Simulation summary

1. Nb4VTl [Amm2, no. 38]: PBEsol mean atomic volume 17.5 Å^3/atom
2. V2SnPtS7Te [Cm, no. 8]: SevenNet-0 (machine-learned potential) mean atomic volume 21.2 Å^3/atom
3. CaCrF5 [C2/c, no. 15]: PBEsol mean atomic volume 14.0 Å^3/atom; vs experimental value: volume = 14.11 Å³/atom (diffraction)
4. Rb2LiCrBr6 [P-3m1, no. 164]: PBEsol mean atomic volume 29.1 Å^3/atom
5. CsLiTeCl6 [P312, no. 149]: r²SCAN mean atomic volume 33.1 Å^3/atom
6. La3Pt2NiSn3 [P-62m, no. 189]: r²SCAN+rVV10 mean atomic volume 23.1 Å^3/atom
7. Ba2AuCu [R3m, no. 160]: SevenNet-0 (machine-learned potential) mean atomic volume 40.1 Å^3/atom
8. ScSbS3 [P21/m]: HSE06+D3 mean atomic volume 23.5 Å^3/atom